Computed values

Calculations on a neutral Si-on-Sn antisite in SnSiC2 (P63mc) (32-atom cell, from the pure elements) with r²SCAN (remark: doubtful: it includes the strain energy of another functional's geometry) yield a formation energy E$_f$ of -2.01 eV.
With GGA-PBEsol, we obtain for palmierite-type Ba$_3$Nb$_2$O$_8$ (R-3m) a lattice parameter a of 6.023 angstrom, a c-axis length of 21.35 angstrom, a density of 5.390 g cm⁻³, an average distance from each atom to its closest neighbor of 2.028 angstrom and a mean bond length at the Nb site for 4-fold coordination of 1.847 angstrom. In experiments on Ba3Nb2O8 (R-3m), a = 6.048, c = 21.289 Å (diffraction).
Calculations on the (11-20) surface of iron tantalum nitride FeTaN$_2$ (P-6m2) (8.8 Å thick layer) with GGA-PBE yield a theoretical electronic band gap of 0.00 eV.
Calculations on ordered Sb$_2$Se$_{1.5}$Te$_{1.5}$ (Pm) with PBE+D3(BJ) yield a lattice parameter a of 11.66 angstrom, a unit-cell parameter b of 4.113 angstrom, a c-axis length of 12.30 angstrom, a density of 6.233 g cm⁻³, an average distance from each atom to its closest neighbor of 2.771 angstrom and a conventional unit-cell parameter β of 90.08 degrees.
With r²SCAN, we obtain for Mg4AsBr3Cl2 (P31m) a lattice parameter a of 7.494 angstrom and a c-axis length of 5.430 angstrom.
Calculations on the cesium oxide Cs$_2$O (Fm-3m) with GGA-PBEsol yield an electron effective mass m* of 0.33 m_0.
Calculations on the (110) surface of ordered Zr$_{0.5}$Ti$_{0.5}$GeSi (F222) (8.8 Å thick layer) with PET-OMat-S (machine-learned potential) yield a surface energy of 1.68 J m-2.
Calculations on a S-for-As substitution (SAs) in chalcopyrite BeSiAs$_2$ (substitution level 1/16) with HSE yield a theoretical maximum bandgap in the neighbourhood of the Fermi energy of 1.422 eV and a theoretical energy gap between occupied and unoccupied states of 0.000 eV.